Calculated properties

We ran r2SCAN on an O atom (bonded to 1 In and 3 Zn; 2.69 Å from the defect) at an O vacancy (charge +2; the missing O was bonded to 3 In and 2 Zn; nearest metals In at 2.3 Å, Zn at 2.5 Å, In at 2.5 Å, Zn at 2.5 Å and In at 2.6 Å) in amorphous 4:1:1 indium-gallium-zinc oxide (remark: not checked against measurements; a learned potential made the glass; includes a lasting rearrangement of the glass; without the cell's charged background, about 0.2 eV higher per unit of positive charge; with the core hole its sign may differ) and found that its O 1s XPS binding energy shift (initial-state approximation) referenced to the mean of all O sites in the defect-free film is 0.13 eV and its initial-state chemical shift of the O 1s XPS binding energy from the same atom's defect-free value is 0.38 eV. When a Zn atom (neighbours O at 1.99, 2.01 and 2.06 Å; H at 1.56 Å; nearest metal Zn at 2.88 Å; 1.56 Å from the defect) at interstitial H (charge -1; as H on metal; nearest metals Zn at 1.6 Å, Zn at 2.4 Å, Zn at 2.4 Å, Zn at 2.7 Å and Zn at 3.2 Å) in amorphous In-Zn oxide (In:Zn = 1:3) is calculated with HSE06 ΔSCF on r²SCAN geometries (remark: not checked against measurements; a learned potential made the glass; usually not the lowest form at this charge; includes a lasting rearrangement of the glass; without the cell's charged background, about 0.2 eV higher per unit of positive charge), the Zn 2p XPS binding energy shift vs. the mean over Zn atoms in the defect-free film is 0.24 eV. We ran optB88-vdW//rev-vdW-DF2 on I-precovered Mo(110) (6.2 I per nm²) with adsorbed OH (cell cross-section 1.12 nm^2) (remark: the same calculation in rev-vdW-DF2 missed its lab check on clean surfaces) and found that its formation energy ΔE$_{f}$ with respect to gaseous H$_{2}$O and H$_{2}$ is -1.10 eV and its adsorption energy difference from the bare surface (positive if weaker) is 0.36 eV. We ran r²SCAN on HSE06 geometries on $\mathrm{N_{O}}$-$\mathrm{N_{O}}$ in monoclinic zirconium dioxide (charge +1, spin 1/2, on the O site with 3 Zr at a mean 2.09 Å and the O site with 3 Zr at a mean 2.09 Å, about C1 symmetry, nucleus: N with 1 N at 1.35 Å and 3 Zr at 2.21 to 2.22 Å, part of the defect, 1.35 Å from the atom with the most spin) and found that its site spin magnetisation (Voronoi-cell integration) is 0.248 electrons. When an In atom (bonded to 5 O; 3.67 Å from the defect) at interstitial H (charge +1; as a hydroxyl; nearest metals Zn at 2.4 Å, In at 2.6 Å, In at 2.8 Å, In at 2.9 Å and In at 3.0 Å) in non-crystalline In-Zn oxide of metal composition In:Zn = 2:1 is calculated with HSE06 on r²SCAN geometries (remark: such values missed their lab check, which had only other elements; a learned potential made the glass; the structure isn't a minimum in HSE06), the ¹¹⁵In NQCC (C_Q) is -100 MHz. When an N atom (in H3N2Ni; bonded to 2 H, N and Ni) of the adsorbed product of the step O-Ni(acac)* + N2H4 → O-Ni(NHNH2)* + Hacac (earlier: Ni(acac)2 binds at O-H and loses acac as Hacac) on α-cristobalite SiO$_{2}$(101) slab with single (Q3) silanols at a coverage of 4.9 nm⁻² (adsorbate coverage of 0.61 per nm²) is calculated with HSE06 ΔSCF on r²SCAN+rVV10 geometries (remark: its lab check passed, but had no case like this; the product may have lower forms), the N 1s binding energy (referenced to the vacuum level of the adsorbate-free surface, calibrated to one measured line) is 407.90 eV. When the protolytic cleavage of a ligand from Ti(CH$_{3}$)Cl$_{3}$ by (CH$_{3}$)$_{3}$CNH$_{2}$ yielding Ti((CH$_{3}$)$_{3}$CNH)(CH$_{3}$)Cl$_{2}$ and HCl in the gas phase is calculated with transition-state theory with Eckart tunneling on r²SCAN-D4//ωB97X-D3(BJ) (remark: the same calculation in ωB97M-V missed its lab check on rates), the log10 of the bimolecular rate constant in cm³/(molecule·s) at 100 °C (high-pressure limit) is -21.7, the log10 of the bimolecular rate constant in cm³/(molecule·s) at 200 °C (high-pressure limit) is -20.3, the log10 of the bimolecular rate constant in cm³/(molecule·s) at 300 °C (high-pressure limit) is -19.4 and the log10 of the bimolecular rate constant in cm³/(molecule·s) at 400 °C (high-pressure limit) is -18.7. When the gas-phase dissociative ionization e⁻ + SbCl3(SMe2) → SbCl3 + Me2S⁺ + 2 e⁻ is calculated with CCSD(T)//ωB97X-D3(BJ) (remark: not checked against measurements), the 0 K thermochemical threshold energy is 9.02 eV. When an isolated O adatom on a 1T-HfS$_{2}$ monolayer is calculated with r²SCAN+rVV10 (remark: the adatom is metastable, as it's lower once it enters or rearranges the surface), the minimum adatom–S distance in the ground-state adsorption geometry is 1.71 angstrom, the height above the topmost atom of the clean surface at the most stable adsorption site is -0.26 angstrom, the net Bader charge at the lowest-energy adsorption site is -1.21 e and the size of the adatom's Hirshfeld spin moment at its lowest-energy binding site is 0.00 Bohr magnetons. We ran r2SCAN on an O atom (neighbours Ga at 1.91 Å (which has 4 O), Ga at 2.02 Å (5 O), Zn at 2.24 Å (4 O), In at 2.26 Å (6 O); 2.18 Å from the defect) at an O vacancy holding one H (charge +1; as H on metal; the missing O was bonded to 2 Ga and 2 Zn; nearest metals Zn at 1.7 Å, Ga at 1.9 Å, Ga at 2.3 Å, Zn at 2.4 Å and Ga at 3.4 Å) in amorphous 1:3:2 indium-gallium-zinc oxide (remark: such values missed their lab check; a learned potential made the glass) and found that its nuclear quadrupole coupling constant C_Q of ¹⁷O is 4.95 MHz and its electric-field-gradient (EFG) asymmetry η is 0.64. When Ir thermal ALD (CpIr(CH2CHCHCH2)/purge/HCOOH/purge) on Ir(100) (doses: 10 Pa for 2 s then 100 Pa for 10 s, with 5 s purges) is calculated with a mean-field microkinetic model on RPBE//rev-vdW-DF2 (worse than guessing on published processes) (remark: this model missed its lab check; the model has no sink for the precursor's carbon, so any that stays limits growth; no growth of Ir; that may be false, as this functional puts deposition too far uphill), the net Ir growth per cycle at 100 °C is 0.00 atoms/nm², the net Ir growth per cycle at 200 °C is 0.00 atoms/nm², the net Ir growth per cycle at 300 °C is 0.00 atoms/nm² and the net Ir growth per cycle at 400 °C is 0.011 atoms/nm². We ran r²SCAN-D4//ωB97X-D3(BJ) on the gas-phase dissociative electron attachment e⁻ + ScH(tBu)2 → Sc(tBu)2⁻ + H (remark: not checked against measurements) and found that its 0 K thermochemical threshold energy is 2.48 eV. We ran optB88-vdW//rev-vdW-DF2 on the reaction Ni(iPr-amd)2* → Ni(CH3CH(CH2)NC(CH3)NCH(CH3)CH3)(iPr-amd)* + H* on Al/Ni-terminated NiAl(110) precovered with 8.5 H per nm² (1.64 nm² cell, iPr-amd: N,N'-diisopropylacetamidinate) (remark: the same calculation in rev-vdW-DF2 missed its lab check on clean surfaces' barriers; the barrier may be too low, as DFT didn't follow the whole path; any barrier to entering the layer is left out) and found that its transition-state energy relative to the gas-phase reactant is -0.70 eV. We ran HISS on interstitial O near the interface of amorphous Al2O3 on monolayer MoS2 (0.2 Å into the monolayer MoS2 from interface 1, bonded to 1 S at charge 0, bonded to 1 Al + 1 S at charge -2, Fermi level at the VBM of monolayer MoS2, against O2 molecules) (remark: one site in one model; includes a wider rearrangement of the stack; not converged with the cell's size; not checked against measurements) and found that its formation energy (q = 0) is -0.40 eV. We ran r²SCAN+rVV10 on one N$_{2}$ molecule on free-standing single-layer 1H-MoS$_{2}$ with two S atoms removed, one from each face, from the closest possible pair of sites (translocation transition state) (remark: the gas bonds to the opening on its way, and may stay there; the molecule can also react with the sheet) and found that its center-of-mass height h$_{COM}$ measured from the sheet midplane is 2.79 angstrom, its lateral COM distance from the defect centre is 0.37 angstrom, its acute angle between the molecule's axis and the sheet's normal is 21 °, its net Bader charge on the molecule is -0.12 e, its shortest contact distance d$_{min}$ from N in the molecule to Mo in the sheet is 2.35 angstrom and its N-N bond length in the molecule is 1.107 angstrom. When a single Ir adatom on 1.5% biaxially tensile-strained Ni(111) is calculated with RPBE, the minimum adatom–Ni distance at the TS of the lowest-barrier hop is 2.31 angstrom, the adatom height at the transition state of the easiest hop, relative to the clean surface's outermost atom is 1.75 angstrom, the Bader charge at the transition state for the most favourable hop is -0.34 e and the abs(m$_{s}$) of the adatom from Hirshfeld partitioning, saddle point of the lowest-barrier hop is 1.52 Bohr magnetons. When the band of the bend of OH bonded to Ga (mixed with the rock of CH3 bonded to Si; the lower in wavenumber of 2 such; 2 modes per cell) at the reacting site after the step O-H* + SiMe3(NMe2) → O-SiMe3* + HNMe2 on OH/H-terminated GaAs(110) (one OH on each surface Ga, one H on each surface As) (supercell cross-section 1.4 nm²) is calculated with rev-vdW-DF2 (remark: the product may have lower forms), the intensity-weighted centroid of the harmonic frequencies is 822 cm-1. When a hydroxyl's O at interstitial H (charge +1) in In$_{2}$O$_{3}$ with an amorphous structure is calculated with r²SCAN ΔSCF (remark: a learned potential made the glass; without the cell's charged background, about 0.2 eV higher per unit of positive charge; some sites aren't minima in HSE06; some sites include a lasting rearrangement of the glass), the ΔE$_{B}$(O 1s) relative to the O average in the defect-free film (mean of 29 sites) is 1.62 eV, the O 1s BE shift vs. the defect-free film's O mean (lowest of 29 sites) is 0.90 eV, the ΔBE(O 1s) relative to the O mean in the defect-free film (max of 29 sites) is 2.38 eV, the O 1s ⟨ΔE$_{b}$⟩ over the 6 sites with bonds to 2 In (zero at the mean O binding energy of the film without defects) is 1.35 eV and the O 1s ⟨ΔE$_{b}$⟩ over the 22 sites with bonds to 3 In (zero at the mean O binding energy of the film without defects) is 1.70 eV. We ran RPBE on Si migration along the Σ9 (114)[1-10] symmetrical tilt grain boundary in fcc Rh (remark: the same calculation in r2SCAN missed its lab check) and found that its Q along [1-10] (formation + migration) is 1.82 eV, its Q along [22-1] (formation + migration) is 2.01 eV, its activation energy in the easiest direction minus the bulk value is -0.79 eV and its activation energy in the easiest direction minus the bulk value, plus the segregation energy is -1.19 eV. When an O atom (bonded to 2 Ga and 1 Zn at 1.83 to 1.98 Å) (the lower in coupling of 2 such) in non-crystalline Ga-Zn oxide of metal composition Ga:Zn = 1:1 (undefected host, quenched structure no. 6) is calculated with r²SCAN with semicore states (remark: such values missed their lab check; a learned potential made the glass), the nuclear quadrupole coupling constant C_Q of ¹⁷O is 4.83 MHz. When thermal ALD of NiSi on Ni/Si-terminated NiSi(010) (axes b < a < c) from Ni(EtCp)2, then SiH2Cl2 (doses: 10 Pa for 2 s then 100 Pa for 10 s, with 5 s purges) is calculated with a mean-field microkinetic model on RPBE//rev-vdW-DF2 (worse than guessing on published processes) (remark: this model missed its lab check; may include a sideways shift of the top layer, which this method favours; growth from the precursor alone may be false; the model has no sink for the precursor's carbon, so any that stays limits growth; some by-products' volatility is assumed; no growth of NiSi; that may be false, as this functional puts deposition too far uphill), the net Ni growth per cycle at 100 °C is 0.00 atoms/nm², the net Si growth per cycle at 100 °C is 0.00 atoms/nm², the net Ni growth per cycle at 200 °C is 0.00 atoms/nm², the net Si growth per cycle at 200 °C is 0.00 atoms/nm², the net Ni growth per cycle at 400 °C is 0.00 atoms/nm² and the net Si growth per cycle at 400 °C is 0.00 atoms/nm². We ran r²SCAN+rVV10 on the band of the umbrella of CH3 bonded to Pt (the lower in wavenumber of 2 such; 2 modes per cell) at the reacting site after the step Pt(MeCp)Me3 → C9H15Pt* + H* (Pt(MeCp)Me3 dissociates at a C-H bond of the ring's methyl) on Ru(0001), with a quarter layer of O in hcp hollows (2×2) (1.0 nm² cell) (remark: such values missed their lab check in r2SCAN+rVV10; the product may have lower forms) and found that its intensity-weighted centroid of the harmonic frequencies is 1234 cm-1 and its ω$_{harm}$ (D in place of H) is 945 cm-1. When niobium diboride (space group P6/mmm) is calculated with RPBE on rescaled r²SCAN geometries, the formation enthalpy is -0.72 eV atom⁻¹. When it is measured, the formation enthalpy is -181 kJ/mol (298 K, direct synthesis calorimetry). We ran r²SCAN + T-matrix on the $\mathrm{As_{O}}$ defect in alpha-aluminum oxide (in the q = -1 charge state) (remark: not checked against measurements; the defect's scattering is probably a little low; a charged defect's resonance can depend on the cell's size) and found that its first (lowest) phonon-scattering resonance frequency, from phase shifts, whether sharp or broad is 3.5 THz. We ran TASK on r²SCAN geometries on InP (space group F-43m) doped with 3.1×10²⁰ cm⁻³ Pb occupying 1.56% of the In sublattice (ordered neutral dopants, r2SCAN+rVV10 lattice parameters of the pristine host, spin-orbit coupling neglected) (remark: not checked against measurements; the conduction band edge is ill-defined) and found that its doping-induced energy shift of the lowest sublevel of the split minority-spin conduction band minimum is -0.503 eV, its minority-spin CB edge spectral weight in the lowest split component is 19 %, its change in energy with doping of the next-to-lowest level split from the bottom of the conduction band, for minority spin is 0.069 eV and its minority-spin spectral weight of the second-lowest level of the split conduction band edge is 80 %. When an N atom (in H3N2; bonded to 2 H and N, and to W of the surface) of the adsorbed product of the step N2H4 → NHNH2* + H* (N2H4 dissociates at a bond to H) on (110) surface of tungsten with a 2×1 superstructure of oxygen in threefold hollows at half-monolayer coverage (adsorbate coverage of 0.88 per nm²) is calculated with PBEsol ΔSCF on r²SCAN+rVV10 geometries (remark: its lab check passed, but had no case like this; the product may have lower forms), the N 1s binding energy (referenced to the Fermi level, calibrated to one measured line) is 400.84 eV. We ran PBEsol on rescaled r²SCAN geometries on a free-standing [10-10] NW (diameter 1.03 nm) of Al$_{3}$Pd$_{2}$ (space group P-3m1) (38-atom Al$_{22}$Pd$_{16}$ repeat unit) and found that its N(E$_{F}$) is 0.323 states/(eV atom). We ran rev-vdW-DF2 on r²SCAN+rVV10 geometries on one Ar atom in amorphous-phase Ta$_{3}$N$_{5}$ (at one cell's bottleneck, in a ring of 5 Ta and 5 N atoms, centred 0.77 Å from the nearest atom of the undisturbed glass, closest contact Ar to N 2.65 Å) (remark: not checked against measurements; a learned potential made the glass; bonds of the glass change; a lower path may be missing) and found that its permeation activation energy E$_{P}$ (maximum along the most favorable pathway through the glass, measured from the free gas) is 6.08 eV and its diffusion activation energy E$_{D}$ (maximum along the most favourable pathway through the glass, measured from the most stable site) is 4.60 eV. When $\mathrm{H_{i}}$-$\mathrm{Fe_{Ga}}$ in beta-gallium(III) oxide (space group C2/m) (6-fold O-coordinated Ga site, mean distance 2.00 Å, total magnetic moment 5 μB for q = +1 and 4 μB for q = 0, metastable configuration for q = +1) is calculated with HISS (remark: the host also self-traps holes; such values missed their lab check), the full width at half maximum of the emission band at 0 K for hole capture at charge 0 is 0.56 eV. When gas-phase ligand exchange between RhCl(CO)$_{2}$ and GeH$_{4}$ to form RhH(CO)$_{2}$ and GeH$_{3}$Cl is calculated with ωB97X-D3(BJ), the entropy of reaction at 298 K and 1 bar is 22.8 J/(mol K) and the ZPE contribution to the enthalpy of reaction is -0.6 kJ mol⁻¹. When a free-standing 0.42 nm thick (110) film of Al3Zr (space group I4/mmm) (D023 structure, 3 atomic layers, both faces Al-terminated) is calculated with r2SCAN (remark: this method missed its lab check on elements' work functions; partly reconstructed from the ideal cut), the work function is 4.38 eV. When the band of the antisymmetric Hf-O stretch of O bonded to three Hf and Mo (one mode per cell) at the reacting site after the step O-MoO2Cl* + H2O → O-MoO2(OH)* + HCl (earlier: MoO2Cl2 binds at O-H and loses Cl as HCl) on hydroxylated m-HfO$_{2}$(-111) with 2.3 terminal and 2.3 bridging OH groups per nm² (supercell cross-section 1.3 nm²) is calculated with PBEsol (remark: the product may have lower forms), the mean length of the bonds involved in the stretch is 2.223 angstrom.